ordered Hf0.5Zr0.25Ti0.25O2 (space group #6) by SevenNet-l3i5 (machine-learned potential) -> atomic volume 11.5 Å³/atom
Sn2CuAu (space group #156) by r2SCAN -> near-Fermi-level density of states (DOS, window half-width ≈ 0.4 eV) 0.315 states/eV per atom
Zn2SrSb2 (space group #164), -3% uniaxial strain parallel to [11-20] by RPBE -> atomic volume 28.9 Å³/atom; vs expt.: unstrained Zn2SrSb2 (P-3m1): volume = 27.06 Å³/atom (diffraction)
MnBr2, sheet, keeping the FeBr2 lattice by LDA -> EA 4.80 eV